Mo<sub>3</sub>Te<sub>2</sub>Se<sub>4</sub> (C2/c, no. 15); r2SCAN+rVV10; calculated energy gap: 0.95 eV
Sc<sub>2</sub>Si<sub>3</sub>O<sub>9</sub> (P-1, no. 2); r²SCAN (remark: without LO-TO splitting); highest-frequency Γ mode without LO–TO splitting: 1170 cm-1
TiSc<sub>5</sub>B<sub>8</sub>O<sub>2</sub> (P2/m, no. 10); r²SCAN; compression modulus: 204 GPa
Ga4GeAs3 (P-43m), (211) surface; r²SCAN; surface energy: 0.77 J m-2
Mn<sub>5</sub>Zn<sub>6</sub>Ge<sub>3</sub>N<sub>14</sub> (P3, no. 143); r²SCAN; formation energy: -0.24 eV per atom
SnAlPO<sub>6</sub> (P312, no. 149), temperature: 300, grain: 20; r²SCAN; c-axis phonon thermal conductivity κ<sub>ph</sub> at T = 300 K (Boltzmann transport equation, r²SCAN meta-GGA): 29.59 W m-1 K-1
CsNaCaI3Br (Cmc21); Boltzmann equation in r2SCAN; mean relative spectral width of the phonon modes at 300 K from Boltzmann transport theory at the r²SCAN level: 14.00 %
Fe4CoCu (P3m1); r²SCAN; density: 8.25 g cm⁻³; E<sub>compound</sub> − E<sub>competing</sub> phases: 101 meV atom⁻¹; cohesive energy: 4.54 eV per atom; Fermi-level density of states: 0.58 per eV per atom
Ba3LaZr2Ti2N8 (P4mm); r2SCAN+rVV10, for the best-conducting or the mean polarisation; lowest plasmon energy for the most conductive or the average polarisation: 0.96 eV
Fe<sub>14</sub>MnTi<sub>6</sub>Si<sub>7</sub> (R3, no. 146); r²SCAN; mean atomic volume: 11.2 Å3/atom
IrThSb (P6<sub>3</sub>mc, no. 186); r²SCAN; formation energy: -0.99 eV per atom
AgO (120) (P4<sub>2</sub>/m, no. 84); r²SCAN; surface energy: 0.71 J m-2
NiWO4 (P-1); r2SCAN+U; largest local moment: 1.69 Bohr magnetons; μ<sub>0M</sub>: 0.00 T; min(E<sub>non</sub>-FM) − E<sub>FM</sub>: -1 meV per magnetic atom; vs experiment: NiWO4 (P2/c): ordered moment 2.25 μB (for Ni, by neutron diffraction, on a single crystal)
Na4NiO3 (C2/m); r2SCAN+U; κ<sub>L</sub> along a at 300 K (BTE, r2SCAN+U): 1.86 W m-1 K-1; b-axis κ<sub>L</sub> at 300 K from the phonon BTE with r2SCAN+U: 1.68 W m-1 K-1; lattice thermal conductivity along the c axis at 300 K (BTE, r2SCAN+U): 1.40 W m-1 K-1; lattice thermal conductivity along the most conductive direction at 300 K (BTE, r2SCAN+U): 2.22 W m-1 K-1; thermal-conductivity-weighted median phonon mean free path Λ<sub>50</sub> at 300 K (Boltzmann transport, r2SCAN with Hubbard U): 5.5 nm; directionally averaged isotopically pure lattice thermal conductivity κ<sub>lat</sub> at 300 K from the Boltzmann transport equation with r²SCAN+U: 1.77 W m-1 K-1
MnTiGeO5 (No. 2); r2SCAN+U; largest local moment: 4.14 Bohr magnetons; μ<sub>0M</sub>: 0.00 T; min(E<sub>non</sub>-FM) − E<sub>FM</sub>: -7 meV per magnetic atom
In<sub>5</sub>AgS<sub>8</sub> (R-3m, no. 166), non-spin-polarized; r²SCAN; mean atomic volume: 23.0 Å3/atom
Bi<sub>4</sub>Sb<sub>2</sub>O<sub>9</sub> (Aem2, no. 39); HSE06; calculated energy gap: 2.40 eV
ScGeSbTe<sub>4</sub> (Pnma, no. 62); r2SCAN's bands fitted to HSE06's (with spin-orbit coupling); E<sub>g</sub> of the adopted band structure in HSE06 with spin-orbit interaction: 0.57 eV
SnCdCs<sub>2</sub>Te<sub>4</sub> (Fddd, no. 70); r2SCAN+rVV10; calculated energy gap: 1.25 eV
Al4V2O11 (P-1); r2SCAN+D4; mean atomic volume: 13.7 Å3/atom
AlSb(BO3)2 (C2), (11-1) surface; r2SCAN+rVV10; surface energy: 0.92 J m-2
PtBe<sub>3</sub>Te<sub>4</sub> (P4<sub>2</sub>/mmc, no. 131); r2SCAN+rVV10; formation energy: -0.39 eV per atom
gamma′-Fe<sub>4</sub>N (Pm-3m, no. 221); r²SCAN; density: 7.24 g cm⁻³; E<sub>compound</sub> − E<sub>competing</sub> phases: 21 meV atom⁻¹; cohesive energy: 4.75 eV per atom; Fermi-level density of states: 0.48 per eV per atom; vs experiment: density 7212 kg/m³ (E2_1 cubic)
CdTe<sub>3</sub> (Im-3m, no. 229); r2SCAN+rVV10; calculated energy gap: 0.00 eV